## Co3 Cu1 Ni3 Pt1 (P$\bar{4}$m2)
MACE-MPA-0 (machine-learned potential) results
cell volume per atom: 11.7 Å3/atom

## Ge1 Sc2 Se1 Te3 (Imm2)
DFT-PBEsol results
cell volume per atom: 26.6 Å3/atom

## ZnNi2O4 (Imma)
DFT-PBEsol results
cell volume per atom: 9.7 Å3/atom

## Fe2 Mn1 Ni7 Pd2 (P4mm), (001) biaxial strain, ε = -1%
DFT-PBEsol results
cell volume per atom: 11.4 Å3/atom

## Mo1 W1 (R3), (10$\bar{1}$0) biaxial strain, ε = -1.2%
MACE-MPA-0 (machine-learned potential) results
cell volume per atom: 15.9 Å3/atom

## FeCo7 (P-6m2), +1.6% biaxial strain in the (0001) plane
SevenNet-l3i5 (machine-learned potential) results
cell volume per atom: 11.1 Å3/atom

## Cd1 Pb1 S2 (P4/mmm)
PBEsol+D3(BJ) results
cell volume per atom: 21.8 Å3/atom

## Hf1 Mo2 W2 Zr1 (Imm2)
PET-MAD-S 1.6 (machine-learned potential) results
cell volume per atom: 18.2 Å3/atom

## CdZnO2 (P-4m2), -1% biaxial strain in the (100) plane
PBEsol+SOC results
cell volume per atom: 13.6 Å3/atom

## cubic LaAlO$_{3}$ (Pm$\bar{3}$m), uniaxially strained by -2% along [110]
DFT-PBEsol results
cell volume per atom: 10.6 Å3/atom
observed: unstrained LaAlO3 (Pm-3m): volume 11.11 Å³/atom (diffraction)

## Br8 Cd1 Hg3 (P$\bar{4}$2m)
PET-OMAD-S+D3(BJ) (machine-learned potential) results
cell volume per atom: 30.3 Å3/atom

## Zr3TiS8 (Amm2)
optB88-vdW results
cell volume per atom: 20.3 Å3/atom